DFT results

According to SCAN, TaNb2WC4 [Pmm2] (remark: doubtful: it includes the strain energy of another functional's geometry) has a formation energy of -0.17 eV per atom. According to PBEsol+D3, ordered In₀.₅Ga₀.₅S [P-3m1] has a formation energy of -0.65 eV per atom. At the PW91 level, Zn₄Sn₂SiGeN₈ [P1] shows a hole mass (harmonic mean over directions) of 0.452 m_e. At the HSE06@PBE level, ordered In₀.₅Ga₁.₅O₃ [Cm] ((010) in-plane biaxial strain of +0.5%) shows a calculated band gap of 3.19 eV. As measured, In0.5Ga1.5O3 (alloy) has a band gap of 4.55 eV (PLD film). At the DFT-r2SCAN level, InAl₅P₂As₄ [Pmm2] (+2.4% biaxial (010) strain at constant perpendicular cell length) shows a calculated smallest direct gap of 1.742 eV. According to DFT-PBE, MgH₄O₂Cl₂ [C2/m] has a lattice constant a of 8.001 Å, a lattice constant b of 8.492 Å, a lattice constant c of 3.719 Å, a density of 1.786 g/cm³, a mean distance to the nearest neighbour of 1.373 Å and a β of the conventional cell of 105.0 °. As measured, it has a = 7.389, b = 8.55, c = 3.649 Å (powder, on the paper's own axes). At the DFT-PBE level, AlB2-type TiB₂ [P6/mmm] (remark: doubtful) shows a Drude plasma energy (mean over directions) of 3.550 eV and a Drude plasma energy (in the basal plane) of 3.639 eV. According to DFT-PBE, Cu2As2O7 [C2/m] has a density of states within about 0.4 eV of the Fermi level of 0.167 states/eV per atom, a spin polarisation near the Fermi level of -2.65 % and a largest spin moment on one atom of 0.584 μB. According to DFT (LDA), La₂BiAlO₆ [Fm-3m] has a calculated smallest direct gap of 1.120 eV. According to DFT-PBE, a sheet of HfZrSeS3O2 (-1% biaxial strain in its plane) (remark: doubtful) has an electron affinity of 4.05 eV. At the DFT-PBEsol level, B2 NiAl ((110) in-plane biaxial strain of -2%) shows a density of states within about 0.2 eV of the Fermi level of 0.403 states/eV per atom, a mean Fermi velocity of 7.139 10⁵ m/s, an energy relative to the unstrained cell of 11.76 meV/atom and a mean in-plane stress, positive in tension of -8.223 GPa. At the DFT-PBEsol level, Sc₃Y₂N₅ [I4/mmm] shows a lowest optical phonon at the zone centre (negative if imaginary) of -49.43 cm⁻¹. At the r²SCAN+rVV10 level, ε-Ti₂N (uniaxial strain ε = -3% along [100]) shows a density of states within about 0.2 eV of the Fermi level of 0.452 states/eV per atom. According to DFT-PBEsol, Ga₂AlNAs₂ [P3m1] has a volume of 18.6 Å³ per atom. According to PET-MAD-S 1.6 (machine-learned potential), Nb₃AsP₂ [Cm] (50% unlike-species pairs, Cm ordering) has a volume of 16.5 Å³ per atom. According to DFT-PBEsol, Fe₃CoS₂Se₂ [Pm] (uniaxial strain ε = -1% along [100]) has a longest distance from Co to its first shell of neighbours of 2.590 Å and a mean transverse strain of 0.284 %.